Simulation summary

PET-OMAD-S (machine-learned potential) run on LiAlPI (space group R3m, rhombohedral) (remark: without LO-TO splitting) finished: maximum zone-center phonon frequency (no LO-TO splitting) = 540 cm^-1
r2SCAN run on cubic antiperovskite Sr3NBi (remark: without LO-TO splitting) finished: maximum zone-center phonon frequency (no LO-TO splitting) = 240 cm^-1
PBE+D3(BJ) run on ordered HfS1.5Se0.5 (space group P3m1, trigonal) finished: electron effective mass = 0.60 mₑ
r2SCAN run on 2H-tungsten diselenide, +1.5% biaxial strain parallel to (0001), zero out-of-plane strain finished: harmonic mean of the directional hole effective masses = 0.787 mₑ; vs expt.: WSe2 (1H monolayer, P63/mmc): hole mass = 0.4 m_e (monolayer, doped, scanning SET compressibility)
PET-OMat-S (machine-learned potential) run on BeZnSeTe (space group P3m1) finished: frequency of the lowest Γ-point optical mode (negative values denote imaginary frequencies) = 58.49 cm^-1
MACE-MPA-0 (machine-learned potential) run on wurtzite aluminum arsenide (space group P63mc, hexagonal), with the lattice vectors of GaAs (remark: without LO-TO splitting) finished: maximum zone-center phonon frequency (no LO-TO splitting) = 323 cm^-1; vs expt.: unstrained AlAs (zinc blende, F-43m): highest zone-centre phonon = 363 cm⁻¹ (Raman)
r2SCAN run on scheelite-type thorium germanate, (001) in-plane biaxial strain of -1.5% finished: (001) out-of-plane strain = 1.575 %
PBEsol run on MnN (space group P63mc), -1% biaxial strain in the (0001) plane finished: magnetic moment = 0.62 Bohr magnetons per atom